We ran r²SCAN on Ta₃Mo₂C₄ (P3̄m1) and found that its elastic shear modulus is 142 GPa and its tensile modulus is 369 GPa. We ran r2SCAN+rVV10 on ThTe2 (P-3m1) and found that its bulk modulus K is 21 GPa. We ran r²SCAN on TlCu₃Ti₂Te₅ (Cmcm) and found that its elastic shear modulus is 22 GPa and its tensile modulus is 58 GPa. When TaMn₂Fe₆ (I4₁/amd) is calculated with r²SCAN, the stabilisation energy of non-collinear magnetic order with respect to the lowest-energy collinear order is 0.0 meV per magnetic atom, the frozen-geometry noncollinear (NCL) energy gain is 0.0 meV per magnetic atom, the noncoplanar stabilization energy relative to the most stable coplanar or collinear spin configuration is 0.0 meV per magnetic atom, the stabilization energy of the most stable spin configuration found, collinear or not, relative to the trial's own configuration is 0.0 meV per magnetic atom, the net magnetic moment per magnetic atom with unconstrained spin directions is 2.43 μB and the magnetisation μ₀M with spins free to rotate is 1.97 T. When Ca₃Zn₂S₅ (Pmn2₁) is calculated with r²SCAN, the crystallographic density Dx is 3.13 g/cc, the signed distance to the hull of all other phases (positive above) is 35 meV per atom and the cohesive energy Ec is 4.22 eV atom⁻¹. When Ta₃Sb₄ (P6₃/m) is calculated with r2SCAN+rVV10, the atomic volume is 25.6 A^3/atom. When BaCoTe3 (P21/c) is calculated with r²SCAN, the formation energy per atom is -0.80 eV atom⁻¹. We ran evGW0 from r2SCAN on SiO2 (Ia-3) and found that its evGW0 direct band gap is 10.36 eV. In experiments on SiO2 (P42/mnm), the optical gap is 8.75 eV (single crystal, 290 K, optical absorption threshold). We ran r²SCAN on ScNbVMn3 (P63mc) and found that its maximum magnetic moment on an individual atom is 2.64 μB, its spontaneous magnetization is 0.46 T and its abs(P(EF)) is 17 %. We ran r²SCAN on Mn₃Ir (I4/mmm) and found that its bulk modulus K is 134 GPa. When Ba7Mo4Tc4O24 (P-43m) is calculated with r²SCAN, the elastic shear modulus is 101 GPa and the tensile modulus is 258 GPa. When ZnNbN (P4mm) is calculated with r²SCAN, the total magnetic moment per atom is 0.00 Bohr magnetons per atom. We ran Boltzmann transport at a constant relaxation time (r2SCAN's bands fitted to HSE06's, with spin-orbit coupling) on Sr₃BiN (Pm3̄m) (temperature: 900, bands: hse06, doping: 20) and found that its n-type Seebeck coefficient S (CRTA, n = 10²⁰ cm⁻³, T = 900 K) is -194 μV K⁻¹, its transport effective mass of electrons for n = 10²⁰ cm⁻³ at 900 K is 0.38 m_e, its complexity factor Nv*K* at an electron doping level of 10²⁰ cm⁻³ and T = 900 K is 2.2, its (S²σ)_max for electron doping (CRTA, τ = 10 fs, T = 900 K) is 32.6 μW/(cm K²), its doping-optimised n-type power factor along the most favourable axis at 900 K for a 10 fs scattering time is 32.6 μW/(cm K²) and its peak σS² along the most favorable axis relative to σS² along the least favorable axis at equal n-type doping (900 K) is 1.0. When Cu2V2O7 (P-1) is calculated with r2SCAN+U, the elastic shear modulus is 40 GPa and the tensile modulus is 103 GPa. When AlOF (Pnma) is calculated with HSE06, the total magnetic moment per atom is 0.00 Bohr magnetons per atom. We ran r²SCAN on a (112̄1) slab of MnFe₆ (P6̄m2) and found that its specific surface energy is 2.07 J/m^2. We ran r²SCAN on CaNb4Pd2 (P63/mmc) and found that its crystallographic density Dx is 7.56 g/cc, its signed distance to the hull of all other phases (positive above) is 205 meV per atom, its cohesive energy Ec is 5.25 eV atom⁻¹ and its density of states at the Fermi energy is 0.98 per eV per atom. We ran r²SCAN on Mn₂Fe (I4/mmm) and found that its formation energy per atom is 0.05 eV atom⁻¹. When W₃MnRh₄ (Pmm2) (double counting: fixed, bands: r2scan, kelvin: 600) is calculated with r2SCAN+DMFT at 600 K with a fixed double counting, paramagnetic, the energy gap from paramagnetic DMFT is 0.0 eV, the long-time μ_loc (DMFT) is 2.64 μB and the DMFT instantaneous local magnetic moment is 3.14 μB. When CuNi₃V₄Te₈ (Pm) (double counting: fixed, bands: pbesol, kelvin: 600) is calculated with PBEsol+DMFT at 600 K with a fixed double counting, paramagnetic, the energy gap from paramagnetic DMFT is 0.0 eV, the DMFT mass enhancement is 2.00, the Sommerfeld coefficient γ per formula unit from DMFT is 58.7 mJ/(mol K²), the largest long-lived local moment along one axis in paramagnetic DMFT is 1.00 μB and the largest equal-time local moment ⟨m_z²⟩^(1/2) from dynamical mean-field theory (DMFT) is 2.18 μB. When FePd₂ (I4/mmm) is calculated with PBEsol+DMFT at 600 K with a fixed double counting, paramagnetic, the energy gap from paramagnetic DMFT is 0.0 eV, the largest equal-time local moment ⟨m_z²⟩^(1/2) from dynamical mean-field theory (DMFT) is 3.06 μB and the largest long-lived local moment along one axis in paramagnetic DMFT is 2.93 μB. When Ti₅MnSb₂ (I4/mcm) is calculated with r²SCAN, the atomic volume is 17.7 A^3/atom. We ran r2SCAN+rVV10 on MgBe₈C₃N₂ (I4̄m2) and found that its atomic volume is 7.4 A^3/atom. When a (101) slab of Mo₄NH₂ (Pbam) is calculated with r²SCAN, the vacuum work function is 4.27 eV. When Ti₃Fe₃N (Fd3̄m) is calculated with BEEF-vdW, the total magnetic moment per atom is 0.59 Bohr magnetons per atom. When Mg₃SbN (R3̄m) is calculated with r²SCAN, the total magnetic moment per atom is 0.00 Bohr magnetons per atom. When TbMo2Fe10 (Immm) is calculated with PBEsol (remark: 4f moments left out), the total magnetic moment per atom is 1.26 Bohr magnetons per atom. As measured, TbMo2Fe10 (ThMn12 type, I4/mmm) has a saturation moment per atom of 0.377 μB (4.2 K). When Ta₂MnCo₅B₂ (P4/mbm) is calculated with r²SCAN, the spin-spiral energy gain over the lowest collinear state is 0.0 meV per magnetic atom, the twist rate of the spin spiral is 0 ° per nm and the angular deviation δθ from collinearity for the nearest twisted spin pair in the magnetic spiral is 0.00 degrees. We ran r²SCAN on a (102) slab of Hf₃Cr₃Si₃H₂ (Pmmn) and found that its specific surface energy is 1.62 J/m^2. When La₂HfO₄ (P3m1) is calculated with r2SCAN+rVV10, the crystallographic density Dx is 7.17 g/cc, the signed distance to the hull of all other phases (positive above) is 74 meV per atom, the cohesive energy Ec is 7.25 eV atom⁻¹ and the density of states at the Fermi energy is 0.11 per eV per atom. We ran r2SCAN+rVV10 on Zn₂In₂Se₅ (Pc) and found that its calculated Eg^dir is 1.39 eV. We ran r²SCAN on Ba₂Zn₂SiN₄ (C2/c) and found that its formation energy per atom is -0.77 eV atom⁻¹.